## orthorhombic zinc monoantimonide (space group Pbca, no. 61), ε_[100] = +1%, uniaxial
DFT (PBEsol) results
frequency of the lowest Γ-point optical mode (negative values denote imaginary frequencies): 33.43 cm⁻¹

## IrCu7 (space group P4/mmm)
SevenNet-l3i5 (machine-learned potential) results
frequency of the lowest Γ-point optical mode (negative values denote imaginary frequencies): 94.97 cm⁻¹

## zirconium disulfide (ZrS₂), two-dimensional (2D) nanosheet, biaxial in-plane strain ε = +1.5%
DFT (PBEsol) results
frequency of the lowest Γ-point optical mode (negative values denote imaginary frequencies): 154.5 cm⁻¹

## 4H-silicon carbide, under 10 GPa pressure
PBEsol+D3(BJ) results
frequency of the lowest Γ-point optical mode (negative values denote imaginary frequencies): 186.9 cm⁻¹

## CuHgNaTe₂ (space group P-4m2, no. 115)
DFT (PBEsol) results
frequency of the lowest Γ-point optical mode (negative values denote imaginary frequencies): 27.51 cm⁻¹

## NiPd₂Si₆ (space group I4/mmm, no. 139), in the unit cell of Co₂NiSi₆
DFT (PBEsol) results
frequency of the lowest Γ-point optical mode (negative values denote imaginary frequencies): 69.59 cm⁻¹

## Mn₆N₂NiPt (space group P4/mmm, no. 123)
r2SCAN meta-GGA results
frequency of the lowest Γ-point optical mode (negative values denote imaginary frequencies): -164.0 cm⁻¹

## LiTe₂Y (space group R3m, no. 160)
PET-OMat-S (machine-learned potential) results
frequency of the lowest Γ-point optical mode (negative values denote imaginary frequencies): 20.96 cm⁻¹

## tiemannite (mercury selenide), (111)-plane biaxial strain: +1.2%
DFT (PBE) results
frequency of the lowest Γ-point optical mode (negative values denote imaginary frequencies): 104.7 cm⁻¹

## Ba2ZnGeO5 (space group Pmm2)
MACE-MPA-0 (machine-learned potential) results
frequency of the lowest Γ-point optical mode (negative values denote imaginary frequencies): -225.7 cm⁻¹

## NbSe₈Zr₃ (space group Pmm2, no. 25)
GFN1-xTB (tight binding) results
remark: doubtful: it relaxed to a cell whose proportions differ from the given one's by over 8%
frequency of the lowest Γ-point optical mode (negative values denote imaginary frequencies): 22.19 cm⁻¹

## hexagonal titanium diboride
MACE-MPA-0 (machine-learned potential) results
frequency of the lowest Γ-point optical mode (negative values denote imaginary frequencies): 439.1 cm⁻¹

## ordered ZrNCl₀.₅Br₀.₅, two-dimensional (2D) nanosheet
PET-MAD-S 1.6 (machine-learned potential) results
frequency of the lowest Γ-point optical mode (negative values denote imaginary frequencies): 93.40 cm⁻¹

## C₆HfSi₅ (space group P3m1, no. 156)
GFN1-xTB (tight binding) results
frequency of the lowest Γ-point optical mode (negative values denote imaginary frequencies): 46.33 cm⁻¹

## C₂MoSi (space group P-4m2, no. 115)
DFT (PBE) results
frequency of the lowest Γ-point optical mode (negative values denote imaginary frequencies): 204.7 cm⁻¹

## gamma-copper(I) bromide (space group F-43m, no. 216), ε_[110] = +1.6%, uniaxial
GFN1-xTB (tight binding) results
frequency of the lowest Γ-point optical mode (negative values denote imaginary frequencies): 165.4 cm⁻¹

## lithium niobate (LiNbO₃) (space group R3m, no. 160)
PET-MAD-S 1.6 (machine-learned potential) results
frequency of the lowest Γ-point optical mode (negative values denote imaginary frequencies): 154.7 cm⁻¹

## Co4GeSi3 (space group R3), at 8 GPa
GFN1-xTB (tight binding) results
frequency of the lowest Γ-point optical mode (negative values denote imaginary frequencies): 154.1 cm⁻¹

## B₂NP (space group P-6m2, no. 187), under 3 GPa pressure
PBE+D3(BJ) results
frequency of the lowest Γ-point optical mode (negative values denote imaginary frequencies): -277.4 cm⁻¹

## CaF2 (space group Fm-3m), +1% biaxial strain in the (001) plane
DFT (PBE) results
frequency of the lowest Γ-point optical mode (negative values denote imaginary frequencies): 223.6 cm⁻¹
⟨ε∞⟩: 2.245
static refractive index n(0) averaged over directions: 1.498
signed birefringence (nε − nω): -0.007
observed: CaF2 (Fm-3m): size of the birefringence 0.0025 (evaporated film, from columnar microstructure, optic axis normal to film); unstrained CaF2 (Fm-3m): refractive index 1.43 (mean index); unstrained CaF2 (fluorite, Fm-3m): electronic permittivity 2.05 (300 K, FT-IR reflectivity and transmittance with Lorentz fit)

## cubic perovskite CaNbO₃ (space group Pm-3m, no. 221)
SevenNet-0 (machine-learned potential) results
frequency of the lowest Γ-point optical mode (negative values denote imaginary frequencies): -95.27 cm⁻¹

## Al₂LaLuO₆ (space group I-42m, no. 121)
MACE-MPA-0 (machine-learned potential) results
frequency of the lowest Γ-point optical mode (negative values denote imaginary frequencies): -155.5 cm⁻¹

## β-magnesium chloride
PBE+D3(BJ) results
frequency of the lowest Γ-point optical mode (negative values denote imaginary frequencies): 159.2 cm⁻¹
⟨ε∞⟩: 2.876
static refractive index n(0) averaged over directions: 1.696
signed birefringence (nε − nω): -0.075
observed: MgCl2 (R-3m): refractive index 1.675 (at 589 nm)

## Sn2C3Si3 (space group P3m1)
MACE-MPA-0 (machine-learned potential) results
frequency of the lowest Γ-point optical mode (negative values denote imaginary frequencies): 40.62 cm⁻¹

## CHf₂N₃Nb₂ (space group Pm, no. 6)
PET-OMat-S (machine-learned potential) results
frequency of the lowest Γ-point optical mode (negative values denote imaginary frequencies): 109.7 cm⁻¹

## ordered InTe₀.₂₅Se₀.₂₅S₀.₅ (space group P3m1, no. 156)
PBE+D3(BJ) results
frequency of the lowest Γ-point optical mode (negative values denote imaginary frequencies): 17.50 cm⁻¹

## ordered GaP₀.₅As₀.₂₅Sb₀.₂₅ (space group P-42m, no. 111)
SevenNet-0 (machine-learned potential) results
frequency of the lowest Γ-point optical mode (negative values denote imaginary frequencies): 71.49 cm⁻¹

## CuGa₂Gd (space group Cmmm, no. 65)
PET-OMat-S (machine-learned potential) results
frequency of the lowest Γ-point optical mode (negative values denote imaginary frequencies): 63.99 cm⁻¹

## InLi₃ (space group Fm-3m, no. 225), in the unit cell of Li₃Hg
PET-OMat-S (machine-learned potential) results
frequency of the lowest Γ-point optical mode (negative values denote imaginary frequencies): 211.0 cm⁻¹

## ordered HfS₀.₅Se₁.₅ (space group P3m1, no. 156)
PET-MAD-S 1.6+D3(BJ) (machine-learned potential) results
frequency of the lowest Γ-point optical mode (negative values denote imaginary frequencies): 18.91 cm⁻¹

## ordered Sc₀.₅Ga₀.₅N (space group P3m1, no. 156)
r2SCAN meta-GGA results
frequency of the lowest Γ-point optical mode (negative values denote imaginary frequencies): 151.3 cm⁻¹

## ordered AlAs₀.₈₇₅Sb₀.₁₂₅ (space group Pm, no. 6), (001)-plane biaxial strain: +1%
DFT (PBEsol) results
frequency of the lowest Γ-point optical mode (negative values denote imaginary frequencies): 53.62 cm⁻¹